Calculated properties

When CsCl-type ScCd is calculated with rev-vdW-DF2, the elastic constant C44 is 59.03 GPa, the Poisson's ratio (Hill average) is 0.300, the longitudinal speed of sound in a polycrystal is 4.364 km/s, the transverse speed of sound in a polycrystal is 2.332 km/s and the elastic Debye temperature is 277.5 K.

When skutterudite FeSb3 is calculated with DFT-PBEsol, the elastic constant C44 is 36.01 GPa, the largest spin moment on one atom is 0.897 μB, the Poisson's ratio (Hill average) is 0.277, the longitudinal speed of sound in a polycrystal is 4.532 km/s, the transverse speed of sound in a polycrystal is 2.516 km/s and the elastic Debye temperature is 292.8 K. In experiments on FeSb3 (skutterudite, Im-3), the Debye temperature is 245 K (film, from elastic constants, nuclear inelastic scattering).

When CuZnO2 (P3m1, No. 156) is calculated with SevenNet-0 (machine-learned potential), the elastic constant C44 is 21.86 GPa, the Poisson's ratio (Hill average) is 0.413, the longitudinal speed of sound in a polycrystal is 5.264 km/s, the transverse speed of sound in a polycrystal is 2.024 km/s and the elastic Debye temperature is 298.0 K.

When ordered Cd0.5Hg0.5Te (P-4m2, No. 115) is calculated with DFT-PBE (remark: doubtful), the elastic constant C44 is 16.23 GPa, the Poisson's ratio (Hill average) is 0.348, the longitudinal speed of sound in a polycrystal is 2.802 km/s, the transverse speed of sound in a polycrystal is 1.354 km/s and the elastic Debye temperature is 135.8 K.

When WPdGe (P-62m) is calculated with MACE-MPA-0 (machine-learned potential), the elastic constant C44 is 113.2 GPa, the Poisson's ratio (Hill average) is 0.381, the longitudinal speed of sound in a polycrystal is 5.058 km/s, the transverse speed of sound in a polycrystal is 2.214 km/s and the elastic Debye temperature is 302.0 K.

We ran DFT-PBE on fluorite-type AuAl2 and found that its elastic constant C44 is 49.51 GPa, its Drude plasma energy (mean over directions) is 7.589 eV, its resistivity times mean free path, ρλ (mean over directions) is 10.22 10⁻¹⁶ Ω m², its Poisson's ratio (Hill average) is 0.338, its longitudinal speed of sound in a polycrystal is 4.564 km/s and its transverse speed of sound in a polycrystal is 2.260 km/s.

We ran DFT-PBE on wurtzite InAs and found that its elastic constant C44 is 20.15 GPa.

When CsGaF4 (I-4m2, No. 119) is calculated with PET-MAD-S 1.6 (machine-learned potential), the elastic constant C44 is 10.99 GPa.

We ran PET-OMat-S (machine-learned potential) on InGa4P2Sb3 (R3m) and found that its elastic constant C44 is 26.19 GPa.

We ran MACE-MPA-0 (machine-learned potential) on Ga2AlPAs2 (P3m1, No. 156) and found that its elastic constant C44 is 33.78 GPa.

We ran PET-OMat-S (machine-learned potential) on hexagonal close-packed Al and found that its elastic constant C44 is 4.62 GPa, its Poisson's ratio (Hill average) is 0.415, its longitudinal speed of sound in a polycrystal is 5.889 km/s, its transverse speed of sound in a polycrystal is 2.244 km/s and its elastic Debye temperature is 297.6 K. Experiment gives Al (Fm-3m) a Poisson's ratio of 0.33 (>99.5% pure), a longitudinal speed of sound of 6.32 km/s (at 5 MHz) and a transverse speed of sound of 3.08 km/s (293 K, isotropic solid). Experiment gives Al (phase not stated) a Debye temperature of 428 K (mostly from low-temperature calorimetry).

We ran PET-OMat-S (machine-learned potential) on ZnSiN2 (R3m, No. 160) and found that its elastic constant C44 is 78.16 GPa.

When CuAu-ordered AgInSe2 is calculated with DFT-PBEsol (remark: doubtful), the elastic constant C44 is 20.05 GPa, the Poisson's ratio (Hill average) is 0.388, the longitudinal speed of sound in a polycrystal is 3.544 km/s, the transverse speed of sound in a polycrystal is 1.517 km/s and the elastic Debye temperature is 169.7 K. As measured, AgInSe2 (I-42d) has a longitudinal speed of sound of 3.3 km/s (by ultrasonic resonance interference, on a polycrystal). As measured, AgInSe2 (chalcopyrite, I-42d) has a Debye temperature of 138 K (single crystal). As measured, AgInSe2 (tetragonal chalcopyrite, I-42d) has a transverse speed of sound of 1.515 km/s (ceramic, ultrasonic resonance interference).

When Cr4MoN5 (R-3m) is calculated with MACE-MPA-0 (machine-learned potential), the elastic constant C44 is 76.65 GPa, the Poisson's ratio (Hill average) is 0.360, the longitudinal speed of sound in a polycrystal is 5.819 km/s, the transverse speed of sound in a polycrystal is 2.723 km/s and the elastic Debye temperature is 437.5 K.

We ran DFT (r2SCAN) on NbN (Fm-3m, No. 225) (remark: doubtful: the cell's symmetry or starting geometry may have kept it from a lower structure) and found that its elastic constant C44 is 85.34 GPa. Measurements on it find a C44 of 117 GPa (295 K, neutron scattering).

When ordered Nb0.75Ta0.25C (R-3m, No. 166) is calculated with PET-OMat-S (machine-learned potential), the elastic constant C44 is 194.9 GPa, the Poisson's ratio (Hill average) is 0.268, the longitudinal speed of sound in a polycrystal is 7.394 km/s, the transverse speed of sound in a polycrystal is 4.162 km/s and the elastic Debye temperature is 612.9 K.